Computed values

At the DFT-PBEsol level, orthorhombic Pt₂Ni (Cmcm) shows a volumetric mass density of 18.20 g/cc, an average nearest-neighbor distance of 2.628 Å, a lattice constant a of 3.733 Å, a lattice constant b of 11.44 Å, a c lattice constant of 3.837 Å and an average Pt-site bond length (12 nearest neighbors) of 2.688 Å.
At the DFT-r2SCAN level, tetragonal Ti₄CoCu₈Al₃ (P4/mmm) shows a magnetic moment of 0.3 μ_B/atom.
At the DFT-PBEsol level, tetragonal FeCo₂Ni (I-4m2) (+0.8% biaxial strain parallel to (001)) shows an orbital moment of the most magnetic element of 0.049 μB and an energy difference ΔE with respect to the unstrained lattice of 0.956 meV/atom.
According to DFT (LDA), monoclinic CdAl₂O₄ (P2₁/m) (+2% biaxial strain parallel to (001)) has an electron effective mass of 0.34 m_e.
According to OFR2, hexagonal FeIr₃ (P6₃/mmc) (fixed MoIr₃ cell) has a spin polarization P close to the Fermi level of 55.69 % and a max. atomic spin moment ms of 2.895 μB.
At the MS-B86bl level, cubic HfCo₂Sn (Pm-3m) (remark: doubtful) shows a N(E) within ~0.4 eV of EF of 0.261 states/eV per atom.
At the PBEsol+DMFT level, trigonal W₂VSe₄Te₂ (P3m1) shows a largest paramagnetic-state d-shell local moment at long times of 0.798 μB, an instantaneous d-shell moment (maximum over sites) of 2.026 μB and a QP mass enhancement of 1.614.
At the DFT-r2SCAN level, orthorhombic NaLi₄CrO₄ (Pmmn) shows a magnetic moment of 0.3 μ_B/atom.
According to DFT-PBEsol, tetragonal Fe₂NiPt (P4/mmm) has a volume per atom of 12 Å3/atom.
According to LAK, tetragonal Pb₂AgCuS₂F₂ (P-4m2) has a theoretical band gap of 1.5 eV.
According to PET-OMat-S (machine-learned potential), hexagonal CuCoGe (P-62m) has a volume per atom of 13 Å3/atom.
At the DFT-PBEsol level, tetragonal Y₄AuHg (P4/mmm) shows a lowest q = 0 optical phonon frequency ν_opt (minus sign if imaginary) of 44.52 cm^-1.
At the DFT-r2SCAN level, ZrPd7 (Fm-3m) (at 3 GPa) shows a bulk modulus B0 of 200 GPa.
According to MACE-MPA-0 (machine-learned potential), tetragonal RhCu₃Al₄ (P4/mmm) has a lowest q = 0 optical phonon frequency ν_opt (minus sign if imaginary) of 84.46 cm^-1.
At the DFT-PBEsol level, monoclinic Rb₄TiVF₁₀ (C2/m) shows a lattice constant a of 7.467 Å, a lattice constant b of 11.64 Å, a c lattice constant of 7.467 Å, a volumetric mass density of 3.585 g/cc, an average nearest-neighbor distance of 2.145 Å and an angle β between the conventional lattice vectors a and c of 115.8 °.
At the DFT-r2SCAN level, orthorhombic Pb₂ZnS₃ (Immm) shows a hole effective mass (harmonic mean over directions) of 0.295 m_e.
At the DFT-HSE06 level, FeAl (Pm-3m) (remark: doubtful: the cells may be in different spin or electronic states, so their differences needn't come from the stated change) shows a N(E) within ~0.2 eV of EF of 0.787 states/eV per atom, a spin polarization P close to the Fermi level of -85.57 % and a max. atomic spin moment ms of 1.043 μB. As measured, it has an ordered moment of 0 μB (for Fe).
According to PET-OMat-S (machine-learned potential), monoclinic Ru₃Al₅ (C2/m) (remark: without LO-TO splitting) has a top zone-centre optical mode of 418 cm^-1.
According to DFT-PBEsol, RbInBiH (P3m1) (remark: without LO-TO splitting) has a top zone-centre optical mode of 1360 cm^-1.
At the r2SCAN+rVV10 level, rhombohedral SnSTe (R-3m) shows a theoretical band gap of 0.0 eV.
According to SCAN+rVV10, orthorhombic Ba₇In₃O₂ (Cmmm) (remark: doubtful: it includes the strain energy of another functional's geometry) has a formation energy from the elements of -1.3 eV per atom.
At the DFT-r2SCAN level, rhombohedral Sc₄Ir₃ (R-3m) (+1% [11-20] uniaxial strain) shows a volume per atom of 19 Å3/atom.
According to LDA+U, tetragonal Cs₂NiF₅ (P4/mmm) has a max. atomic spin moment ms of 2.180 μB.
At the optB88-vdW level, monoclinic In₂Si₂O₇ (P2₁/m) (+1.5% [100] uniaxial strain) shows an electron effective mass of 0.33 m_e.
At the optB88-vdW level, monoclinic NbPdTe₄ (Cm) shows a N(E) within ~0.2 eV of EF of 0.589 states/eV per atom.
According to PBEsol+SOC, tetragonal Ti₂Fe₂In (P4/mbm) has a N(E) within ~0.2 eV of EF of 0.909 states/eV per atom, a max. atomic spin moment ms of 1.520 μB and a largest magnitude of the atomic orbital moment μL of 0.053 μB.
According to DFT-PBEsol, monoclinic ordered Mg₀.₂₅Cd₀.₇₅Se (C2/m) has a N(E) within ~0.2 eV of EF of 0.148 states/eV per atom.
According to GLLB-SC, trigonal PbCdS₂ (P3m1) has an electron effective mass of 0.47 m_e.
According to HSE06+D3(BJ), Zr2PtS6 (P-3m1) has a volume per atom of 20 Å3/atom.
At the DFT-r2SCAN level, orthorhombic Mg₃ScTe₄ (Cmmm) shows a formation energy from the elements of -1.0 eV per atom.
At the DFT-HSE06 level, tetragonal LiHg₂GaTe₄ (I-4) shows a formation energy from the elements of -0.5 eV per atom.
At the DFT-r2SCAN level, trigonal BaTlO₆I (P312) shows a volume per atom of 17 Å3/atom.